Simulation summary

Crystal & Symmetry & Theory & Remark & Result & lab value \\
\hline
SnGa$_{2}$AuSr & Imm2, no. 44 & r2SCAN & - & volume 23 Å³ per atom & - \\
TiSi$_{3}$O$_{8}$ & P$\bar{4}$, no. 81 & PBEsol & without LO-TO splitting & maximum zone-center phonon frequency (no LO-TO splitting) 1154 cm^-1 & - \\
ordered CaSn$_{0.5}$Ge$_{0.5}$Se$_{2}$ & P2/m, no. 10 & SevenNet-l3i5 (machine-learned potential) & - & volume 27 Å³ per atom & - \\
MgTa2O6 & Amm2 & HSE06+BSE & - & binding energy E$_{b}$ of the lowest-energy direct exciton 2.115 eV; optical gap (lowest bright exciton) 3.373 eV; refractive index n at 589 nm with electron-hole interaction 1.790 & MgTa2O6 (P42/mnm): refractive index 2.18 (along c, direct focusing in a polarizing microscope) \\
hexagonal close-packed Pt & - & BEEF-vdW & without LO-TO splitting & maximum zone-center phonon frequency (no LO-TO splitting) 163 cm^-1 & - \\
ordered Cd$_{0.2}$Zn$_{0.8}$O & I4/mmm, no. 139 & OFR2 & doubtful: it includes the strain energy of another functional's geometry & formation energy from the elements -1.3 eV/atom & - \\
SnCuLuS$_{3}$ & P2$_{1}$/m, no. 11 & HSE06 & - & theoretical smallest valence-to-conduction band gap at the same k-point 2.403 eV; hole eff. mass (directional harmonic avg.) 0.615 m_e & - \\
HgLiCsS$_{2}$ & I$\bar{4}$m2, no. 119 & PBEsol & - & frequency of the lowest Γ-point optical mode (negative values denote imaginary frequencies) 46.03 cm^-1 & - \\